{"compound": "monoclinic Sn2PtS2Se4", "space_group": "No. 8", "system": "sheet, 1L", "method": "PET-OMat-S+D3(BJ) (machine-learned potential)", "energy of cleavage [J/m^2]": 0.40}
{"compound": "monoclinic Si", "space_group": "No. 12", "system": "V_{Si}× (site 2 of 4), 48-atom supercell, elemental reference states", "method": "r2SCAN", "remark": "doubtful: it includes the strain energy of another functional's geometry", "formation enthalpy [eV]": 4.03}
{"compound": "Sn4S5Se3", "space_group": "R3m", "system": "neutral Se-on-S antisite (site 3 of 3), 24-atom cell", "experiment": "undoped SnS1.25Se0.75 (alloy, P-3m1): optical gap 1.71 eV (300 K, piezoreflectance)", "method": "PBEsol", "calculated max. energy gap near E_F [eV]": 0.563, "calculated E_LUMO − E_HOMO [eV]": 0.563}
{"compound": "Zr3Al", "system": "(0001) film, roughly 10 angstroms thick", "method": "WC", "DOS near E_F (about ±0.2 eV) [states/eV per atom]": 1.510}
{"compound": "(110)-oriented NaCl-type CsF surface", "system": "slab thickness = 8.4 Å", "method": "LDA", "E_vac − E_VBM [eV]": 5.51}
{"compound": "PbSO3", "space_group": "P21/m", "system": "(010) surface, 8.1 Å film", "method": "LAK", "E_vac − E_VBM [eV]": 6.27}
{"compound": "rock-salt VC", "space_group": "Fm-3m", "system": "neutral H interstitial, 32-atom cell, C-rich", "method": "PBE", "remark": "doubtful: it includes the strain energy of another functional's geometry", "formation enthalpy [eV]": 1.75}
{"compound": "layered hexagonal AlN", "space_group": "P63/mmc", "system": "(10-10) surface, 14.3 Å film", "experiment": "AlN (wurtzite, P63mc): electron affinity 1.9 eV (298 K)", "method": "revPBE+D3", "electron affinity (EA) [eV]": 2.63}
{"compound": "galena (PbS)", "space_group": "Fm-3m", "system": "(110) surface, 8.5 Å film", "experiment": "PbS (Fm-3m): ionisation energy 5 eV (photoemission threshold)", "method": "PW91", "E_vac − E_VBM [eV]": 4.69}
{"compound": "BaSrTiSnO6", "space_group": "Pmmm", "method": "LAK", "remark": "doubtful: it includes the strain energy of another functional's geometry", "ΔH_f [eV/atom]": -2.96}
{"compound": "monoclinic CaZrNb2O8", "space_group": "No. 5", "system": "V_{O}× (site 1 of 4), 24-atom supercell, elemental reference states", "method": "PBEsol", "remark": "doubtful: it includes the strain energy of another functional's geometry", "formation enthalpy [eV]": 5.66}
{"compound": "InGaSe2", "space_group": "P3m1", "system": "sheet, 3 layers", "method": "r2SCAN+D3(BJ)", "remark": "doubtful", "electron affinity (EA) [eV]": 4.81}
{"compound": "BiSb3S3Te3", "system": "V_{S}× (next to 1 Bi and 2 Sb) in a sheet, calculated in a cell of 20 atoms", "method": "HSE06@PBE", "remark": "doubtful", "electron affinity (EA) [eV]": 3.93}
{"compound": "cubic ordered Ba0.5Sr0.5Zr0.5Ti0.5O3", "space_group": "No. 216", "system": "Zr_{Ba}×, calculated in a cell of 40 atoms", "method": "PBEsol", "remark": "doubtful: the moment doesn't fit the electron count, so bands are partly filled on this k-mesh", "total magnetization of the cell [Bohr magnetons]": 1.323, "largest atomic spin magnetic moment [Bohr magnetons]": 0.580}
{"compound": "Sc2InN3", "space_group": "I4/mmm", "system": "(110) surface, 6.7 Å film", "method": "PET-MAD-S 1.6+D3(BJ) (machine-learned potential)", "surface energy γ [J/m^2]": 1.50}
{"compound": "(110)-oriented B2 CsI surface", "system": "slab thickness = 9.6 Å", "method": "PBE", "remark": "doubtful: it includes the strain energy of another functional's geometry", "surface energy γ [J/m^2]": 0.09}